Simulation summary

1. AuAg5 in Pm: PBEsol calculated band-gap energy 0.00 eV
2. C4GaTi8 in No. 87, neutral O_i defect, 26 atoms per supercell: HSE06 mean density of states in a window of roughly ±0.4 eV centred on EF 0.361 states/eV per atom
3. Hf3Ti2W3C4 in P3m1, neutral Ti-on-Hf antisite (site 3 of 3), 48-atom cell, from the pure elements: SG4 (remark: doubtful: it includes the strain energy of another functional's geometry) formation energy E_f 0.13 eV
4. LiO6RuSc2 in No. 14, Zr_Sc defect, 1 in every 8 substituted: HSEsol (remark: not the ground state; doubtful) calculated largest Eg near the Fermi energy 1.103 eV
5. Ag2CuAl in P4mm, (110) surface, 8.5 Å film: HSE06 (remark: doubtful: it includes the strain energy of another functional's geometry) surface energy γ 1.03 J m-2
6. Cd4GeSe6 in No. 9, Sb_Se defect (site 1 of 6), 1 in every 24 substituted: r²SCAN (remark: doubtful) M_tot per cell 0.333 μ_B, largest on-site spin moment 0.088 μ_B
7. NaNbO3 in No. 221: MN12-SX calculated band-gap energy 3.32 eV; vs observed: band gap = 3.29 eV (cubic perovskite)
8. NiSi8Ti5Zr2 in No. 6: r²SCAN unit-cell parameter a 6.476 angstrom, lattice parameter b 3.670 angstrom, c-axis length 10.20 angstrom
9. AsCaPt in No. 187, neutral Vac_Ca defect, 24-site supercell, all Δμ = 0 relative to the elemental phases: PET-OMAD-S (machine-learned potential) formation energy E_f 3.90 eV
10. K3NbO2S2 in No. 42: HSE06 unit-cell parameter a 9.361 angstrom, lattice parameter b 10.35 angstrom, c-axis length 9.181 angstrom, density ρ 2.287 g/cm^3, ⟨dNN⟩ 2.289 angstrom, shortest nearest-neighbor distance 1.785 angstrom
11. CaMoO4 in No. 141, (110) surface plane, film thickness 10.4 Å: HSE06 surface energy γ 0.48 J m-2
12. Y3IrPd2Al3 in P-62m: PET-OMAD-S (machine-learned potential) (remark: without LO-TO splitting) highest Γ-point phonon frequency 305 cm⁻¹
13. Br3NaSn in No. 36: r²SCAN+rVV10 V/N 31.6 Å³/atom
14. NTeTi3 in No. 63, Zr_Ti defect (site 2 of 2), 1 in every 18 substituted: HSE06 substitution energy E_sub -0.04 eV
15. CaHI in No. 129: HSE06+D3 calculated lowest direct bandgap 4.693 eV
16. AuCu7 in No. 225, neutral Vac_Au defect, 32 atoms per supercell: optB86b-vdW mean density of states in a window of roughly ±0.4 eV centred on EF 0.307 states/eV per atom
17. Ge5Nb4Pt5 in No. 1, neutral Vac_Ge defect (4-fold site), 28-site supercell, all Δμ = 0 relative to the elemental phases: r²SCAN formation energy E_f 4.17 eV
18. V15Al in Pm-3m, neutral V vacancy (site 3 of 4), 32-atom cell, Al-rich: HSE06 (remark: doubtful: it includes the strain energy of another functional's geometry) formation energy E_f 2.81 eV
19. C3Hf4N in No. 123, (110) surface plane, film thickness 11.4 Å: rev-vdW-DF2 electron work function 3.76 eV
20. ordered Hf0.75Zr0.25Se0.25Te1.75 in No. 8: r²SCAN+D3(BJ) unit-cell parameter a 15.07 angstrom, lattice parameter b 3.956 angstrom, c-axis length 13.67 angstrom, density ρ 7.308 g/cm^3, ⟨dNN⟩ 2.824 angstrom, lattice angle β of the conventional cell 117.0 °
21. KNbO4Rb2 in No. 121, Ba_K defect, 1 in every 4 substituted: PET-OMat-S+D3(BJ) (machine-learned potential) substitution energy E_sub -1.09 eV
22. ordered CdSe0.5Te0.5 in No. 26, Sb_Se defect, 1 in every 8 substituted: HISS calculated largest Eg near the Fermi energy 0.730 eV, M_tot per cell 1 μ_B, largest on-site spin moment 0.302 μ_B
23. monoclinic Cu2S3Si, (010) surface plane, film thickness 16.6 Å: MGGAC calculated band-gap energy 0.95 eV; vs observed: bulk Cu2S3Si (Cc): band gap = 2.56 eV (powder)
24. Hf2RuSi2 in No. 127, (100) surface plane, film thickness 9.4 Å: HSE12s electron work function 4.17 eV
25. O3SnSr in No. 74, As_Sn defect, 1 in every 6 substituted: HSE06 calculated largest Eg near the Fermi energy 2.186 eV, calculated energy gap between occupied and unoccupied states 0.000 eV; vs observed: undoped O3SnSr (Pnma): band gap = 4.16 eV
26. FeNi8Pt2, thin (100)-oriented layer, thickness ≈ 12 Å, indices referred to the ordered cell: r²SCAN electron work function 4.84 eV
27. MgO5Si2 in No. 63: HSE06 V/N 9.5 Å³/atom
28. In4ClI3 in Cmmm, Cd substituting for In (next to 1 Cl and 5 I), 1 in 16: PBEsol (remark: doubtful) M_tot per cell 0.333 μ_B, largest on-site spin moment 0.107 μ_B
29. O4Sn2Ti in No. 135, Zr_Sn defect, 1 in every 8 substituted: r²SCAN M_tot per cell 2 μ_B, largest on-site spin moment 0.376 μ_B
30. Ag9Ga2Sn in P4/mmm: PBEsol (remark: doubtful) mean density of states in a window of roughly ±0.4 eV centred on EF 0.335 states/eV per atom
31. ordered Mg0.125Zn0.875Se0.25Te0.75 in No. 8, In_Zn defect (site 6 of 7), 1 in every 14 substituted: r²SCAN+SOC (remark: doubtful: it includes the strain energy of another functional's geometry) substitution energy E_sub 1.18 eV
32. AgNiTe2 in No. 166, Pb_Ag defect, 1 in every 7 substituted: HSE06 (remark: doubtful) substitution energy E_sub 0.10 eV